Calculated properties

Within an estimate of Ce³⁺'s light (r²SCAN+U ΔSCF and a learned potential's force constants), Lu2O3 (Ia-3) is found to have an estimated Ce³⁺ Stokes shift of 0.40 eV and an estimated FWHM of each of the two Ce³⁺ emission bands at 300 K of 274 meV.
cubic YOF (#216) was studied in an estimate of Ce³⁺'s light (r²SCAN+U ΔSCF and a learned potential's force constants), where its estimated Ce³⁺ Stokes shift equals 0.14 eV and its estimated FWHM of each of the two Ce³⁺ emission bands at 300 K equals 157 meV.